When BaCu2As2(1 0 1) (No. 139) (11.8 Å film) is calculated with PBEsol+D3, the density of states within about 0.2 eV of the Fermi level is 0.485 states/eV per atom.

When substitutional selenium on the sulfur site (SeS) (next to 3 Hf) in NbHf2S2Te4 (No. 156) (1 in 8) is calculated with DFT-LDA, the density of states within about 0.4 eV of the Fermi level is 0.457 states/eV per atom.

When SnGeN2(0 1 0) (No. 46) (3.9 Å film) is calculated with DFT-LDA (remark: doubtful: it includes the strain energy of another functional's geometry), the surface energy is 1.3 J/m2.

When Cd3S2Se (No. 8) is calculated with Stillinger-Weber (force field), the volume is 26 Å³/atom.

When substitutional bromine on the selenium site (BrSe) (site 2 of 3) in Mo2SSe3 (No. 156) (1 in 12) is calculated with GGA-PBE (remark: doubtful: it includes the strain energy of another functional's geometry), the substitution energy is 1.3 eV.

Experimentally, the (110) surface of ZnSe (F-43m) has an electron affinity of 4.12 eV ((110) face, photoemission ionisation energy minus band gap). When the (110) surface of zinc-blende ZnSe (F-43m) (7.9 Å film) is calculated with revPBE, the electron affinity is 3.4 eV.

When Mg2CdZnO4 (No. 156) is calculated with GGA-PBE, the mean electron effective mass is 0.25 m_e.

When a neutral missing tungsten atom (VW) (next to 4 Nb and 4 W) in Nb2W3 (No. 139) (25-atom cell) is calculated with r²SCAN, the mean outward shift of the defect site's first shell of neighbours is -0.052 Å and the largest shift of a host atom is 0.076 Å.

We ran GGA-PBEsol on 1T-LiTiS2(10-10) (5.9 Å film) and found that its work function is 4.7 eV.

When CdTe (F-43m) is measured, the band gap is 1.51 eV (single crystal, 300 K, optical absorption). When CdTe is calculated with HSE06@PBE, the theoretical band gap is 1.3 eV.

We ran GGA-PBEsol on a neutral Mo-on-Nb antisite in NbMoN2 (P-6m2) (36-atom cell) and found that its density of states within about 0.4 eV of the Fermi level is 0.434 states/eV per atom.

When substitutional zinc on the aluminum site (ZnAl) in In2GaAlO6 (No. 187) (1 in 4) is calculated with DFT-LDA, the lattice constant a is 3.276 Å, the lattice constant c is 11.86 Å, the mean distance from the doped site to its 5 nearest neighbours is 1.977 Å and the change in volume per atom is 1.010 %.

When Al4As2PSb (No. 6) is calculated with GGA-PBE (remark: doubtful), the static dielectric constant is 12.

When a 2D sheet of GeSb2Se2Te2 (No. 160) (1 layer) is calculated with MS2 (remark: doubtful), the electron affinity is 4.9 eV.

We ran GGA-PBE on Ba2PtH6(1 1 0) (No. 64) (8.2 Å film) (remark: doubtful: it includes the strain energy of another functional's geometry) and found that its surface energy is 0.5 J/m2.

Measurements on LuTaO4 (P2/c) find a volume of 11.92 Å³/atom (diffraction). We ran GGA-PBEsol on M'-type LuTaO4 and found that its volume is 12 Å³/atom.